Computed values

According to r2SCAN meta-GGA, AlB3N2As2 (space group Imm2, orthorhombic) has a mean atomic volume of 16 Å³ per atom. According to GGA-PBEsol, ScInGeSiO7 (space group P1) has a mean atomic volume of 12 Å³ per atom. According to AM05, diamond cubic Si (space group Fd-3m) has a mean atomic volume of 20 Å³ per atom. Experiment gives it a volume of 20.02 Å³/atom (300 K, diffraction). According to PET-MAD-S 1.6 (machine-learned potential), PtPdSi2 (space group Pmc2_1, orthorhombic) has a mean atomic volume of 15 Å³ per atom. According to GGA-PBEsol, SiC3 (space group P-4m2, tetragonal) has a mean atomic volume of 8 Å³ per atom. According to GGA-PBE, ScGaO3 (space group R3c, rhombohedral) has a mean atomic volume of 11 Å³ per atom. According to PBE+D3(BJ), SnZnSe2 (space group R3m) has a mean atomic volume of 27 Å³ per atom. At the GGA-PBEsol level, InP shows a mean atomic volume of 26 Å³ per atom. In experiments on it, the volume is 25.03 Å³/atom (diffraction).